Simulation summary

Within DFT (r2SCAN), vanadium-site Mo (Mo_V) (site 2 of 2) in V2Ir3Pt3 (P-6m2) (1 in 6) is found to have an energy of substitution of 0.9 eV.
A neutral native Se interstitial (Se_i) in ordered Hf0.5Ti0.5Se2 (Imma) (24-atom cell) was studied in r2SCAN+rVV10 (remark: doubtful: the moment doesn't fit the electron count, so bands are partly filled on this k-mesh), where its total spin moment per cell equals 2.222 μB and its maximum local spin moment equals 0.612 μB.
Within DFT (PBEsol), Si-site Rh (RhSi) in Co2HfSi2 (I4/mmm) (1 in 10) is found to have an energy of substitution of 2.2 eV.
A neutral vacant S site (VS) (site 4 of 5) in a sheet of Mo3S5Te (27-atom cell) was studied in HSEsol, where its calculated widest DOS gap near the Fermi level EF equals 1.723 eV and its calculated electronic gap between occupied and empty levels equals 1.723 eV.
Te-site As (AsTe) (site 2 of 7) in Cd2Hg2Zn3Te7 (Cm) (1 in 21) was studied in hybrid DFT (HSE06) (remark: doubtful: it includes the strain energy of another functional's geometry), where its energy of substitution equals 1.5 eV.
Within vdW-DF2, the CuCdAlS3(010) surface (Cm) (3.8 Å film) (remark: doubtful: it includes the strain energy of another functional's geometry) is found to have a surface energy of 0.5 J/m².
A neutral vacant Ag site (VAg) (site 4 of 5) in PtAg15 (P-6m2) (32-atom cell) was studied in SG4, where its electronic density of states near the Fermi level (within about 0.4 eV) equals 0.305 states/eV per atom.
the Sr2ZnGeN(010) surface (P21/m) (3.8 Å film) was studied in DFT (PBEsol), where its E_vac − E_CBM equals 1.9 eV.
Within hybrid DFT (HSE06), the CdZn4Se2Te3(11-20) surface (R3m) (6.3 Å film) is found to have a calculated energy band gap of 2.6 eV.
Within DFT (r2SCAN), a neutral vacant Cu site (VCu) (9-fold site) in Au2Cu2Sn (I4mm) (25-atom cell, from the pure elements) is found to have a defect formation energy of -0.1 eV.
P-site S (SP) in TaRhP (Pnma) (1 in 8) was studied in DFT (r2SCAN), where its electronic density of states near the Fermi level (within about 0.4 eV) equals 0.508 states/eV per atom.
Within DFT (PBEsol), Fe-site Ni (NiFe) in Fe2O3 (R-3c) (1 in 16) (remark: doubtful) is found to have an electronic density of states near the Fermi level (within about 0.4 eV) of 0.729 states/eV per atom, a spin polarisation of the electronic states near the Fermi level of -76.91 %, a total spin moment per cell of 14 μB and a maximum local spin moment of 0.982 μB.
V8Sn (I4/mmm) was studied in N12, where its electronic density of states near the Fermi level (within about 0.2 eV) equals 1.266 states/eV per atom.
Within DFT (r2SCAN), the (101) surface of YSeF (P4/nmm) (10.1 Å film) is found to have a VBM depth below vacuum of 4.6 eV.
Within DFT (PBEsol), Y4AgZn (P4/mmm) is found to have a minimum optical phonon frequency ω_min at the Γ point (imaginary modes negative) of 62.36 cm-1.
A neutral Au-on-Pt antisite (AuPt) in PtAu (P63/mmc) (48-atom cell) was studied in vdW-DF3-opt2, where its electronic density of states near the Fermi level (within about 0.4 eV) equals 0.668 states/eV per atom.
the BaSrRu2O6(100) surface (I-42m) (8.3 Å film) was studied in DFT (r2SCAN), where its vacuum work function equals 4.4 eV.
the Fe2C(010) surface (Pbcm) (7.3 Å film) was studied in DFT (PBEsol), where its vacuum work function equals 5.0 eV.
Within DFT (r2SCAN), Au-site Cu (CuAu) in BaAu2Sn (P63/mmc) (6.25% Cu) is found to have a lattice parameter a of 4.757 Å, a c of 11.33 Å, an average distance from the dopant site to its 10 nearest neighbors of 3.099 Å and a volume change per atom of -0.316 %.
NiB2O4 (C2/c) was studied in DFT (r2SCAN) (remark: not the ground state), where its lattice parameter a equals 9.252 Å, its lattice parameter b equals 5.510 Å, its c equals 4.418 Å and its cell angle beta (conventional cell) equals 108.4 °. As measured, NiB2O4 (C2/c) has a = 9.246, b = 5.523, c = 4.429 Å (diffraction structure determination, on the paper's own axes).
The (100) surface of Ti2RhSi2 (P4/mbm) (9.1 Å film) was studied in vdW-DF3-opt1 (remark: doubtful: it includes the strain energy of another functional's geometry), where its surface energy equals 2.5 J/m².
the ordered Rb0.5Na2.5As(010) surface (Immm) (8.9 Å film) was studied in hybrid DFT (HSE06), where its E_vac − E_CBM equals 2.2 eV.
Within optB88-vdW, a neutral vacant Zn site (VZn) (site 3 of 3) in Y2AgZn4Al3 (P-4m2) (30-atom cell, from the pure elements) (remark: doubtful: it includes the strain energy of another functional's geometry) is found to have a defect formation energy of 0.7 eV.
Within r2SCAN+D3(BJ)+SOC, Si-site As (AsSi) (3-fold site) in Hf3Cu4Si4 (C2/m) (1 in 12) (remark: doubtful: it includes the strain energy of another functional's geometry) is found to have an energy of substitution of 0.4 eV.
the Ba2Zn(110) surface (I4/mmm) (8.6 Å film) was studied in hybrid DFT (HSE06) (remark: doubtful: it includes the strain energy of another functional's geometry), where its surface energy equals 0.4 J/m².
211 MAX phase Cr2AlC was studied in HSEsol, where its electronic density of states near the Fermi level (within about 0.4 eV) equals 0.378 states/eV per atom.
Within PET-OMat-S (machine-learned potential), Ru-site Mn (MnRu) (next to 4 Mo, 4 Ni and 4 Ru) in MoRu4Ni3 (Pmm2) (1 in 16) is found to have an energy of substitution of -0.1 eV.
Ge-site As (AsGe) (next to 4 Ir and 2 Pt) in Ir3PtGe4 (Pm) (1 in 16) was studied in hybrid DFT (HSE06), where its energy of substitution equals 0.0 eV.
Within DFT (r2SCAN), the HfNb2MoC4(010) surface (C2/m) (7.9 Å film) is found to have a ⟨dNN⟩ of 2.115 Å, a separation of the film's two opposite outermost atomic planes of 6.371 Å and a minimum interatomic distance of 2.016 Å.
P substituting for S (site 1 of 6) in HfZrTiS6 (P3m1) (1 in 24) was studied in DD-r2SCANH (remark: doubtful), where its calculated widest DOS gap near the Fermi level EF equals 0.671 eV, its total spin moment per cell equals 0.000 μB and its maximum local spin moment equals 0.000 μB.
Within HSEsol+SOC, the LaRhP(110) surface (I41md) (5.8 Å film) is found to have a vacuum work function of 3.4 eV.
the Sc5Co(100) surface (C2/m) (10.1 Å film) was studied in PET-OMat-S (machine-learned potential), where its surface energy equals 0.8 J/m².